Computed values

Ni6Zr3As5 [Pmmn] by DFT (r2SCAN) → volume 14.5 A^3/atom
PdKCsF6 [P3m1] by DFT (r2SCAN) → volume 17.4 A^3/atom
Rh3La2Si [R-3m] by DFT (r2SCAN) → volume 18.5 A^3/atom
Sn2Rb3I5Cl2 [I4/mmm] by r2SCAN+rVV10 → volume 45.2 A^3/atom
CuPdSe2 [Pmna] by DFT (r2SCAN) → volume 21.4 A^3/atom
CdH2I2 [I4/mcm] by r2SCAN+rVV10 → volume 27.1 A^3/atom
Ga3IrY [P21/m] by DFT (r2SCAN) → volume 18.3 A^3/atom
Ir12FeCr3 [P4/mmm] by DFT (r2SCAN) → volume 13.8 A^3/atom
Np3Tl4NaO12 [Im-3m] by DFT (r2SCAN) → volume 16.1 A^3/atom
AlIrY4 [F-43m] by DFT (r2SCAN) → volume 25.8 A^3/atom
Au5Ag2Ge2 [P-1] by DFT (r2SCAN) → volume 18.2 A^3/atom
Fe2MoB [Cmcm] by DFT (r2SCAN) → volume 10.7 A^3/atom
IrPd2Pt [P4mm] by DFT (r2SCAN) → volume 14.8 A^3/atom
TaNi6Ga [P4/mmm] by DFT (r2SCAN) → volume 11.5 A^3/atom
AlZn2RhY4 [R-3m] by DFT (r2SCAN) → volume 22.1 A^3/atom
C20H16Cd2N10O16 [P-1] by r2SCAN+rVV10 → volume 9.7 A^3/atom
PuCs2Br2Cl4 [I4/mmm] by r2SCAN+U → volume 35.6 A^3/atom
Hf4C2As [Cmcm] by DFT (r2SCAN) → volume 15.5 A^3/atom
AlPt2Mg [P4/mmm] by DFT (r2SCAN) → volume 15.0 A^3/atom
Al3Au7Ca2 [P2/m] by DFT (r2SCAN) → volume 19.6 A^3/atom
PtPdGe2 [Pmn21] by DFT (r2SCAN) → volume 16.3 A^3/atom
PuB2C [R-3m] by DFT (r2SCAN) → volume 11.5 A^3/atom
C18H8N4O2 [C2/m] by r2SCAN+rVV10 → volume 9.5 A^3/atom; vs experimental value: volume 10.04 Å³/atom (296 K, diffraction)
La2NaRbBr8 [P2/m] by r2SCAN+rVV10 → volume 37.3 A^3/atom